{"formula": "TaW2Mo", "sg": "Immm", "xc": "LDA", "volume [Å³ per atom]": 16}
{"formula": "RuIn3", "sg": "P42/mnm", "case": "+2.4% uniaxial strain along [110]", "xc": "r²SCAN", "energy relative to the unstrained cell [meV/atom]": 5.250, "uniaxial stress, positive in tension [GPa]": 3.073}
{"formula": "rhombohedral ordered In0.5Al0.5P0.75As0.25", "sg": "#160", "case": "(0001) biaxial strain, ε = -1.5%", "xc": "HSE06", "volume [Å³ per atom]": 23}
{"formula": "orthorhombic ordered Ta0.25Nb0.75VAl", "sg": "#25", "xc": "HSE06", "volume [Å³ per atom]": 15}
{"formula": "tetragonal Mg3BN3", "sg": "#123", "case": "uniaxial strain ∥ [110]: +1.2%", "xc": "r²SCAN", "volume [Å³ per atom]": 11, "expt.": "unstrained Mg3BN3 (P63/mmc): volume = 12.46 Å³/atom (diffraction)"}
{"formula": "monoclinic Al2InP2Sb", "sg": "#8", "xc": "PET-OMAD-S (machine-learned potential)", "shear modulus (Hill average) [GPa]": 31.95, "Young's modulus (Hill average) [GPa]": 82.34, "Poisson's ratio (Hill average)": 0.288, "Vickers hardness (empirical estimate) [GPa]": 4.825, "longitudinal speed of sound in a polycrystal [km/s]": 5.200, "transverse speed of sound in a polycrystal [km/s]": 2.835}
{"formula": "RbKAuAs", "sg": "Ama2", "case": "at 3 GPa", "xc": "GGA-PBEsol", "volume [Å³ per atom]": 27}
{"formula": "LaPd4Al3", "sg": "R-3m", "xc": "r²SCAN", "formation energy [eV per atom]": -0.9}